DFT results

crystal & symmetry & theory & volume per atom [Å³/atom] & experimental value \\
\hline
B2 MnZn & Pm-3m & OFR2 & 14 & volume = 14.47 Å³/atom (diffraction) \\
ScNb3O9 & C2/c & DFT-r2SCAN & 18 & - \\
HfTeSe & P21/m & r2SCAN+rVV10 & 29 & - \\
Mg$_2$O$_6$SbSc & No. 146 & r2SCAN+rVV10 & 11 & - \\